With PBEsol, we obtain for SnPb2Ge2Si (Cm) a volume of 29.5 Å^3/atom.

With r2SCAN+D3(BJ), we obtain for N substituting for O (next to 2 Ge) in YAlGeO<sub>5</sub> (Pbam) (1-in-20 replacement) a total magnetization of the cell of 1 μB and a highest spin moment of any atom of 0.635 μB.

Calculations on the neutral Y vacancy in YMnGeO<sub>5</sub> (P-1) (32-atom supercell, referenced to the pure elements) with mBEEF (remark: doubtful: it includes the strain energy of another functional's geometry) yield an E<sub>form</sub> of 9.72 eV.

With PET-OMat-S (machine-learned potential), we obtain for Nb<sub>5</sub>VIrAu (Pmm2) a bulk elastic modulus of 195 GPa.

With DD-r2SCANH, we obtain for Rb<sub>2</sub>AgCoCl<sub>6</sub> (Fm-3m) a calculated width of the largest electronic gap close to E<sub>F</sub> of 3.176 eV and a calculated energy of the lowest unoccupied state relative to the highest occupied state of 3.176 eV.

Calculations on a (1 0 0) slab of In<sub>8</sub>Sn<sub>3</sub> (C2/m) (film thickness 15.3 Å) with HSE12 (remark: doubtful: the cells may differ in a second way, such as a distortion that only some of them made, so their differences needn't come from the stated change) yield a WF of 3.88 eV.

With SG4, we obtain for a (0 1 0) slab of CsKC<sub>2</sub> (Pnma) (film thickness 5.9 Å) (remark: doubtful: it includes the strain energy of another functional's geometry) a γ<sub>surf</sub> of 0.18 J m⁻².

With PBEsol, we obtain for a (1 0 0) slab of BaSrCa<sub>2</sub>Sb<sub>2</sub>O (I4mm) (film thickness 12.0 Å) a WF of 2.97 eV.

Calculations on a (11-20) slab of YRh<sub>2</sub>PdGa<sub>4</sub> (R-3m) (film thickness 6.3 Å) with PBEsol yield a density of electronic states g(E) within roughly 0.2 eV on either side of the Fermi level of 0.562 states/eV per atom.

Calculations on Na substituting for Ca in CaScNi2Al4 (Amm2) (1 in 4) with r2SCAN yield a ΔE<sub>sub</sub> of 1.24 eV.

Calculations on the (001) surface of TaNi6Cu5 (P2/m) (12.2 Å film) with HSEsol yield a calculated band gap of 0.00 eV.

Calculations on a sheet of InGa5Te4S2 (Cm) (1 layer) with LDA (remark: doubtful) yield an electron affinity (EA) of 4.15 eV.

With LDA, we obtain for the neutral Ti vacancy in TiFe<sub>4</sub>Au (F-43m) (24-atom host supercell) a density of electronic states g(E) within roughly 0.4 eV on either side of the Fermi level of 1.058 states/eV per atom, a spin polarization near the Fermi level of -13.32 %, a total magnetization of the cell of 27.95 μB and a highest spin moment of any atom of 1.840 μB.

Calculations on a (11-20) slab of Ba<sub>5</sub>Sr<sub>2</sub>Au<sub>2</sub> (P-3m1) (film thickness 6.7 Å) with HSE06 yield a calculated band gap of 0.00 eV.

Calculations on Cl substituting for O (site 3 of 4) in Gd2Mo3O12 (P-421m) (1 in 24) with PBEsol yield a ΔE<sub>sub</sub> of 2.77 eV.

With HSE06, we obtain for a (10-10) slab of Ca<sub>3</sub>ZnAl<sub>3</sub>Sn<sub>2</sub> (P-62m) (film thickness 18.8 Å) a WF of 3.17 eV.

With HSE06, we obtain for a (100) film of SrAg2GaS4 (about 10 Å thick (on the ordered crystal's own axes)) a calculated band gap of 0.00 eV.

With HSE12s, we obtain for a (101) film of Rh5Zn (about 10 Å thick ({331} on the underlying cubic axes), with Ir for the outermost Rh) a calculated band gap of 0.00 eV.

Calculations on a neutral Sc-on-Ga antisite (next to 2 Co, 7 Ga and 2 Sc) in Sc2CoNiGa10 (P4/mmm) (28-atom cell, from the pure elements) with r2SCAN+SOC yield an E<sub>form</sub> of -0.03 eV.

Calculations on the neutral Sn vacancy in Hf<sub>2</sub>Fe<sub>3</sub>Sn (P6<sub>3</sub>/mmc) (36-atom supercell, referenced to the pure elements) with PET-OMat-S (machine-learned potential) yield an E<sub>form</sub> of 2.71 eV.

Calculations on a (11-20) slab of SrMgPd<sub>4</sub>Sn<sub>2</sub> (R-3m) (film thickness 4.5 Å) with r2SCAN yield a γ<sub>surf</sub> of 0.93 J m⁻².

With PET-MAD-S 1.6 (machine-learned potential), we obtain for AgCdHgBSe4 (I-4, #82) a Debye temperature from elastic constants of 208.7 K.

With PBEsol, we obtain for PdSnSe<sub>2</sub> (R-3m) a bulk elastic modulus of 84 GPa.

With HSE06@PBE, we obtain for Rb substituting for K in KBe<sub>2</sub>BO<sub>3</sub>F<sub>2</sub> (R32) (1-in-4 replacement) a calculated width of the largest electronic gap close to E<sub>F</sub> of 8.106 eV and a calculated energy of the lowest unoccupied state relative to the highest occupied state of 8.106 eV. As measured, undoped KBe2BO3F2 (R32) has an optical gap of 8.43 eV (UV absorption edge).